{"compound": "ZnNiF5", "space_group": "P21/c", "method": "r²SCAN", "maximum local spin moment [μ_B]": 2.190}
{"compound": "NaLaTi2O6", "space_group": "I-42m", "method": "GGA-PBE", "remark": "doubtful", "CBM effective mass [m₀]": 0.75}
{"compound": "Re3B", "space_group": "Cmcm", "system": "-1.5% equibiaxial strain in (001)", "method": "r²SCAN", "lattice parameter along the a axis [Å]": 2.857, "b lattice parameter [Å]": 9.211, "unit cell dimension c [Å]": 7.403, "theoretical density [g/cc]": 19.41, "average nearest-neighbor distance [Å]": 2.208, "smallest first-neighbour distance of boron [Å]": 2.196, "measured": "Re3B (Cmcm): a = 2.89, b = 9.313, c = 7.258 Å (diffraction, on the paper's own axes); unstrained Re3B (Cmcm): density = 19.4 g/cm³"}
{"compound": "Sn2Si3C2Ge3", "space_group": "R3m", "system": "+2.4% equibiaxial strain in (0001)", "method": "GGA-PBEsol", "lattice parameter along the a axis [Å]": 3.830, "unit cell dimension c [Å]": 46.61, "theoretical density [g/cc]": 4.741, "average nearest-neighbor distance [Å]": 2.219, "smallest first-neighbour distance of tin [Å]": 2.176, "first-shell Sn bond distance (max.) [Å]": 2.313}
{"compound": "Ge3Si5", "space_group": "Cm", "method": "PET-MAD-S 1.6 (machine-learned potential)", "cell volume per atom [Å³/atom]": 21}
{"compound": "rutile tin dioxide", "space_group": "P42/mnm", "system": "+2% equibiaxial strain in (001)", "method": "GLLB-SC", "direction-averaged hole mass mh (harmonic mean) [m₀]": 1.842}
{"compound": "Ga3As2N", "system": "sheet, same cell size and shape as Ga3P2N", "method": "r²SCAN", "CBM depth below vacuum [eV]": 3.6}
{"compound": "W2MoReS8", "space_group": "Imm2", "system": "uniaxial [100] strain of -1.2%", "method": "GFN1-xTB (tight binding)", "remark": "doubtful: it relaxed to a cell whose proportions differ from the given one's by over 8%", "mean density of states in a window of roughly ±0.4 eV centred on EF [states/eV per atom]": 0.224, "strain energy [meV per atom]": 1.140, "uniaxial stress (tension positive) [GPa]": -1.475}
{"compound": "Si3CGe2", "space_group": "P3m1", "method": "rSCAN", "mean density of states in a window of roughly ±0.2 eV centred on EF [states/eV per atom]": 0.099}
{"compound": "GaAl2BSb4", "space_group": "Pm", "method": "GGA-PBE", "theoretical density [g/cc]": 4.789, "average nearest-neighbor distance [Å]": 2.503, "lattice parameter along the a axis [Å]": 6.966, "b lattice parameter [Å]": 4.194, "unit cell dimension c [Å]": 7.377, "lattice angle β of the conventional cell [°]": 90.11}
{"compound": "ZrSe2", "system": "sheet", "method": "GGA-PBEsol", "VBM depth below vacuum [eV]": 5.5}
{"compound": "Nb4WSi", "space_group": "P4/mcc", "method": "GGA-PBE", "ΔEf [eV/atom]": -0.1}
{"compound": "tantalum arsenide", "space_group": "P63/mmc", "method": "PW91", "remark": "doubtful: it includes the strain energy of another functional's geometry", "relative energy vs. the I41md polymorph [meV per atom]": 84.52}
{"compound": "NaAg4Bi2", "space_group": "R-3m", "method": "PBE+SOC", "mean density of states in a window of roughly ±0.2 eV centred on EF [states/eV per atom]": 0.288}
{"compound": "HfMo2N3", "space_group": "P-3m1", "method": "SevenNet-l3i5 (machine-learned potential)", "lowest optical phonon frequency at Γ (imaginary shown as negative) [cm^-1]": 48.48}
{"compound": "Hf2TiNbN4", "space_group": "Cmmm", "system": "+1% biaxial strain in the (001) plane", "method": "revTPSS", "theoretical bandgap energy [eV]": 0.0}